First-principles data

At the HSEsol level, MgGa₂Te₂Se₂ (C2) shows a calculated E_gap of 2.34 eV.
At the RPBE level, a (110)-oriented surface of La₃Ni₃Sn₄ (I4̄3d) (slab: large) shows an Ead of C using RPBE of 2.52 eV, an Ead of O using RPBE of -1.52 eV and a DFT-RPBE ΔΔE_ads(C − O) of 4.05 eV.
At the r²SCANh level, ZrTi₁₂Sn₃O₃₂ (C2) shows a calculated E_gap of 3.84 eV.
At the QSGW level, ordered Mg₀.₂Zn₀.₈S (P3m1) shows a lowest direct quasiparticle bandgap at the QSGW level of 4.48 eV.
At the r²SCAN+U level, CoSn(BO₃)₂ (R3̄) (remark: the magnetic order is undecided) shows a maximum magnetic moment on an individual atom of 2.66 μ_B, a saturation magnetic polarisation Js of 0.36 T and a FM stabilisation energy against the most favourable competing order of 0.0 meV per magnetic atom. As measured, it has a saturation moment per atom of 0.213 μB (powder, in a saturating field, 1.8 K, saturation magnetization in fields up to 14 T).
According to DFT-r2SCAN, a (111)-oriented surface of NiRuGa₂ (P4/mmm) (remark: on (111), with the saddle 0.47 eV below the gas) has a r²SCAN barrier height Eb for dissociative chemisorption of gaseous H₂S of 0.00 eV.
According to r²SCAN+rVV10, PbHfO₃ (Amm2) has a volume of 14.2 Å³ per atom. Measurements on PbHfO3 (Pbam) find a volume of 13.97 Å³/atom (diffraction).
At the DFT (LDA) level, Ag₇Sn₃ (P2₁/m) (compare: elements) shows a volume V calculated within the local density approximation (LDA) of 18.02 Å³ per atom and an E_f (LDA) of -0.011 eV/atom.
At the DFT-r2SCAN level, TiTaSi (P6̄2m) shows a net spin moment of 0.00 μB/atom.
At the r²SCAN+rVV10 level, RbNa2P (Pmmn) shows a shear modulus of 10 GPa and a Young's modulus of 25 GPa.
At the r²SCAN+U level, Sr₃FeTiO₇ (I4mm) shows a K0 of 146 GPa.
At the DFT-r2SCAN level, the dilute limit of O doping in Hf₄GaN₂ (Cmcm) shows a N-site substitutional solution enthalpy of O of -4.48 eV, a ΔH_sol(O on N site) at saturation of 1.04 eV and a volume change per O atom substituting for N of -0.2 Å³.